First-principles data

| crystal | space group | case | functional | remark | result | experimental value |
|---|---|---|---|---|---|---|
| Cs<sub>4</sub>IrS<sub>4</sub> | C2/m, monoclinic | uniaxially strained by -1.5% along [100] | HSE06 hybrid DFT | not the ground state | calculated band gap 0.9 eV | - |
| GaB<sub>4</sub>Sb<sub>3</sub>P<sub>2</sub> | R3m, rhombohedral | - | DFT (PBEsol) | - | formation enthalpy 0.2 eV per atom | - |
| filled skutterudite LaOs<sub>4</sub>As<sub>12</sub> | - | under 9 GPa pressure | r2SCAN meta-GGA | - | unit-cell edge length a 8.424 Å; density ρ 9.992 g/cm3; mean distance to the closest neighbouring atom 2.470 Å; minimum first-shell coordination distance d<sub>min</sub> of La 3.207 Å; longest center-to-vertex distance in the La coordination polyhedron 3.207 Å; relative change in volume ΔV/V<sub>0</sub> -5.287 % | LaOs4As12 (Im-3) at ambient pressure: a = 8.544 Å |
| ScZr<sub>3</sub>Cu<sub>4</sub> | P4/mmm, tetragonal | - | r2SCAN meta-GGA | - | unit-cell edge length a 3.243 Å; c-axis length 13.08 Å; density ρ 6.916 g/cm3; mean distance to the closest neighbouring atom 2.813 Å | - |
| C5H5NO3 | Pnma | at 4 GPa | HSE06+D3(BJ) | - | calculated smallest direct gap 4.722 eV | - |
| CrPt6Bi | P4/mmm | - | HLE17 | - | net magnetic moment μ 0.5 μB/atom | - |
| IrIn<sub>2</sub> | Fm-3m, cubic | - | RPA@r2SCAN | - | formation enthalpy -0.2 eV per atom | - |
| Co<sub>4</sub>Pd<sub>4</sub>PtCu<sub>4</sub> | I4/m, tetragonal | - | EAM (force field) | - | c<sub>44</sub> 74.27 GPa; Hill-averaged Poisson ratio 0.358; longitudinal sound speed in the polycrystalline material 4.350 km/s; speed of sound (shear waves, polycrystal) 2.043 km/s; Debye temperature from elastic constants 292.0 K | - |
| MnFeZrGe2 | I-4m2 | biaxial ε_∥ = +1%, (110) plane | CHGNet 0.3.0 (machine-learned potential) | - | average volume per atom 15 Å^3/atom | - |
| AgIn<sub>4</sub> | I4<sub>1</sub>/a, tetragonal | - | PET-OMat-S (machine-learned potential) | - | shear modulus (VRH average) 4.77 GPa; isotropic Young's modulus in the Voigt–Reuss–Hill (VRH) scheme 13.74 GPa; c<sub>11</sub> 46.09 GPa; c<sub>12</sub> 30.76 GPa; c<sub>13</sub> 32.81 GPa; c<sub>33</sub> 51.76 GPa | - |
| In<sub>4</sub>S<sub>2</sub>Se<sub>3</sub>Te | Pm, monoclinic | - | r2SCAN+D3(BJ) | - | unit-cell edge length a 6.965 Å; b 3.943 Å; c-axis length 9.697 Å; density ρ 5.540 g/cm3; mean distance to the closest neighbouring atom 2.580 Å; β (conventional cell) 92.02 degrees | - |
| V<sub>3</sub>GaC<sub>2</sub> | P6<sub>3</sub>/mmc, hexagonal | - | DFT-LDA | - | near-Fermi-level density of states (DOS, window half-width ≈ 0.4 eV) 0.552 states/eV per atom | - |
| Mg<sub>2</sub>MnTeO<sub>6</sub> | P1, triclinic | collinear up-up-down state | r2SCAN meta-GGA | - | net magnetic moment μ 0.2 μB/atom | - |
| brookite TiO<sub>2</sub> | Pbca, orthorhombic | under +3.6% shear between [001] and [100] | DFT (PBEsol) | - | calculated smallest direct gap 2.302 eV | unstrained TiO2 (brookite, Pbca): band gap = 3.0 eV |
| ScCu2GeP | I4mm | - | HSEsol | - | near-Fermi-level density of states (DOS, window half-width ≈ 0.2 eV) 0.422 states/eV per atom | - |
| TiVO<sub>3</sub> | Pm-3m, cubic | - | AM05+U+SOC | not the ground state | near-Fermi-level density of states (DOS, window half-width ≈ 0.2 eV) 0.225 states/eV per atom; largest atomic spin magnetic moment 1.674 μ_B; maximum absolute local orbital moment 0.079 μ_B | - |